Simulation summary

rocksalt ScSb (Fm-3m) by DFT (PBE) → bulk modulus B 66 GPa [observed: bulk modulus = 58 GPa]
TaNbNi6 (Pmm2) by SevenNet-l3i5 (machine-learned potential) → bulk modulus B 206 GPa
ordered ZrS1.5Se0.5 (P-3m1) by GFN1-xTB (tight binding) (remark: doubtful: it relaxed to a cell whose proportions differ from the given one's by over 8%) → bulk modulus B 52 GPa
CuAlPt2F12 (P-1) by PET-MAD-S 1.6 (machine-learned potential) → bulk modulus B 38 GPa
LiMgH2 (P4/mmm), at 10 GPa by r²SCAN+D3(BJ) → bulk modulus B 69 GPa
RuCu (Pm-3m), constrained to the RuAl lattice by PET-OMat-S (machine-learned potential) → bulk modulus B 159 GPa
wurtzite GaSb by DFT-LDA → bulk modulus B 56 GPa [observed: GaSb (zincblende, F-43m): bulk modulus = 56.3 GPa]
cubic perovskite CaSnO3 (Pm-3m) by CHGNet 0.3.0 (machine-learned potential) → bulk modulus B 185 GPa [observed: CaSnO3 (Pnma): bulk modulus = 166 GPa (powder, ultrasonic interferometry)]
B2 RuAl, constrained to the RuSi lattice by PET-OMat-S (machine-learned potential) → bulk modulus B 263 GPa [observed: unstrained RuAl (Pm-3m): bulk modulus = 208 GPa]
TaMnB2 (Amm2) by PET-OMat-S (machine-learned potential) → bulk modulus B 248 GPa
hcp Ag (P63/mmc), started as hcp by DFT-LDA → bulk modulus B 133 GPa [observed: Ag (Fm-3m): bulk modulus = 100.7 GPa (298 K, isothermal)]
LuNbO4 (Pmc21) by MACE-MPA-0 (machine-learned potential) → bulk modulus B 136 GPa
BaScGeH (P-6m2) by DFT (PBE) → bulk modulus B 45 GPa
W4CoNi (R-3m) by EAM (force field) (remark: doubtful: it relaxed to a cell whose proportions differ from the given one's by over 8%) → bulk modulus B 203 GPa
Cd3S2Se (I-4m2) by DFT-LDA → bulk modulus B 61 GPa
Ga3Al3As5Sb (P3m1) by GFN1-xTB (tight binding) → bulk modulus B 61 GPa